Simulation summary

| Formula | Space group | Case | measured | Method | Result |
|---|---|---|---|---|---|
| InS (indium(II) sulfide) | I4/mcm, no. 140 | -1.5% uniaxial strain along [110] | unstrained InS (Pnnm): volume = 23.29 Å³/atom (diffraction) | revPBE+D3 | V/N 26 Å3/atom |
| ZnSnO3 | R32 | at 15 GPa | - | SevenNet-0 (machine-learned potential) | V/N 11 Å3/atom |
| SnGe3Br8 | P-6m2 | -4.5% biaxial strain in the (0001) plane | - | DFT (PBE) | calculated energy gap 1.1 eV |
| InI (indium monoiodide) | - | nanosheet, +1.6% biaxial strain in its plane | - | r2SCAN meta-GGA | CBM effective mass 0.23 m_0 |